compound	theory	cell volume per atom [Å³/atom]	lab value
full-Heusler YPd<sub>2</sub>Sn	AM05	19	volume = 18.81 Å³/atom (diffraction)